formula; space group; case; expt.; functional; remark; result
ordered Sn0.5Si0.5O2; No. 14; +2% uniaxial strain along [100], other dimensions held; -; PBEsol; -; CBM effective mass 0.27 m0
VBO3; No. 167; on the lattice of AlBO3; -; PBE; -; "stiffness matrix element C13 224.7 GPa; stiffness matrix element C33 316.4 GPa; stiffness matrix element C44 116.8 GPa; maximum local spin moment 1.508 Bohr magnetons; Poisson's ratio νH in the Hill approximation 0.333; polycrystalline longitudinal elastic wave velocity vl 9.983 km s⁻¹"
GeBi2Se2Te2; -; 2D slab; -; PBE; -; "a-axis length 4.234 angstrom; average nearest-neighbor distance ⟨dNN⟩ 2.950 angstrom; thickness between the outermost atoms 10.84 angstrom; shortest Se–neighbor distance in the first coordination shell 2.900 angstrom; longest Se bond length in the first coordination shell 3.291 angstrom"
BiAsSe2Te; R3m; -; -; PBE+D3(BJ); -; "orientationally averaged effective hole mass (harmonic average) 0.161 m0; Voigt–Reuss–Hill shear modulus 27.08 GPa; Young's modulus (Voigt–Reuss–Hill average) 67.05 GPa; stiffness matrix element C11 91.19 GPa; stiffness matrix element C12 26.63 GPa"
AgCuAl; No. 12; +3% biaxial strain in the (001) plane, other dimensions held; -; PBEsol; -; "average DOS within approximately ±0.2 eV of the Fermi level 0.253 states/eV per atom; average in-plane stress (tensile positive) 6.957 GPa"
TaSe2; -; 2D slab, +1.5% uniaxial strain along a shortest lattice vector; -; MACE-MPA-0 (machine-learned potential); -; "E(ε) − E(0) 1.633 meV atom⁻¹; uniaxial membrane stress (negative in compression) 0.994 N/m"
GeSn5O6; No. 8; on the lattice of CdSn5O6; -; PBE; -; CBM effective mass 0.54 m0
HfTiVN3; No. 107; +2.4% biaxial strain in the (001) plane, other dimensions held; -; MACE-MPA-0 (machine-learned potential); -; "E(ε) − E(0) 21.80 meV atom⁻¹; average in-plane stress (tensile positive) 13.14 GPa"
AlN; F-43m; -2% uniaxial strain along [001]; unstrained AlN (P63mc): volume 10.43 Å³/atom (diffraction); RPBE; -; mean atomic volume 10.7 Å³ per atom
BaSrTi2O6; No. 25; -; -; PBEsol; -; "ρ 5.623 g cm⁻³; average nearest-neighbor distance ⟨dNN⟩ 2.078 angstrom; a-axis length 3.933 angstrom; cell length b 7.860 angstrom; c-axis length 3.980 angstrom; ⟨dNN⟩ (Sr site, 8-fold coordination) 2.715 angstrom"
SnSrZr2O6; No. 38; -; -; PBE; doubtful; CBM effective mass 0.80 m0
ordered Ta0.5Nb0.5N; No. 25; +1% biaxial strain in the (001) plane; -; LDA; doubtful; average DOS within approximately ±0.2 eV of the Fermi level 0.063 states/eV per atom